DFT results

1. O2 P2 S1 in #164: LDA theoretical bandgap energy 0.00 eV
2. scandium vanadate in #13, under uniaxial strain of -2.4% in the [010] direction: LDA theoretical bandgap energy 1.78 eV [expt.: unstrained ScVO4 (I41/amd): optical gap 3.49 eV (77 K, lowest band of the luminescence excitation spectrum)]
3. Mo4 Nb2 W3 in #164, -1% (0001) biaxial strain: HISS theoretical bandgap energy 0.00 eV
4. Ag1 F2 Na1 in #194: HLE16 theoretical bandgap energy 4.42 eV
5. Cd3 Hg1 S2 Se2 in #160: OFR2 theoretical bandgap energy 0.24 eV
6. Cl1 H6 I1 O2 in #160, -2% (0001) biaxial strain: HSE12s theoretical bandgap energy 5.61 eV
7. AlLa2Y in P4/mmm, on the lattice of MgLa2Y: LDA theoretical bandgap energy 0.00 eV
8. Ag2 Cu1 Si1 Te4 in #121, under uniaxial strain of +2% in the [001] direction: r2SCAN+SOC theoretical bandgap energy 0.00 eV
9. calcium nickel nitride in #131: SOGGA theoretical bandgap energy 0.00 eV
10. Co1 Lu1 O1 P1 in #129, +1.5% (001) biaxial strain: PBEsol+DMFT theoretical bandgap energy 0.00 eV
11. Al1 B1 Ga1 P3 in #156, -0.75% (0001) biaxial strain: DSH theoretical bandgap energy 1.64 eV
12. Ge2 Ru1 in #140: HISS theoretical bandgap energy 0.00 eV
13. C2 N2 Ni1 S1 Se1 in #8: HSE06 theoretical bandgap energy 2.31 eV
14. Cs1 H2 Na1 Pd1 in #107, -1.5% (001) biaxial strain: HSE06 theoretical bandgap energy 0.80 eV
15. Al2 Pd1 Pt3 Y2 in #156: HSE06 theoretical bandgap energy 0.00 eV
16. LaSr4 in R-3m: r²SCAN theoretical bandgap energy 0.00 eV
17. Al1 Ga1 S6 Zn3 in #160: HSE06+D3(BJ) theoretical bandgap energy 0.83 eV
18. Hf1 N6 Y4 Zr1 in #12, -3.6% (001) biaxial strain, out-of-plane dimension fixed: r²SCAN theoretical bandgap energy 0.00 eV
19. MgRuGa in Pmmm: HISS theoretical bandgap energy 0.00 eV
20. Cd1 Ge1 P1 Sb1 in #24, fixed CdGePAs cell: MVS theoretical bandgap energy 1.00 eV
21. MgY3C in Pm-3m, +2% uniaxial strain along [110]: LDA theoretical bandgap energy 0.00 eV
22. Ge1 Pt2 Si1 Ti2 in #160, -2.25% [0001] uniaxial strain, lateral dimensions fixed: GW (G₀W₀@r2SCAN) theoretical bandgap energy 1.27 eV
23. NiAgBi4 in P4/mmm: r²SCAN theoretical bandgap energy 0.00 eV
24. Ca2 Mg1 N1 P1 in #123: revPBE0 theoretical bandgap energy 1.04 eV
25. tungsten diphosphide in #36, under +2.25% shear between [010] and [100]: rVV10 theoretical bandgap energy 0.00 eV [expt.: unstrained WP2 (Cmc21): band gap 0 eV (a metal, no gap)]
26. Au1 Ba1 Mg1 in #129: HSEsol theoretical bandgap energy 0.00 eV
27. Ca1 In1 N1 in #129: r2SCAN+D3(BJ) theoretical bandgap energy 0.00 eV
28. SiPb in Iba2: PBEsol theoretical bandgap energy 0.00 eV
29. O7 S5 Sc8 in #5: HSE06 theoretical bandgap energy 2.78 eV
30. Zr2N2Te in P63/mmc, +2% biaxial strain in the (0001) plane, other dimensions held: HSE06 theoretical bandgap energy 0.00 eV
31. Pd3 Pt1 Si8 in #221: HSE06 theoretical bandgap energy 0.00 eV
32. rock salt calcium oxide: HSE06 theoretical bandgap energy 5.26 eV [expt.: band gap 6.9 eV (direct, from optical data)]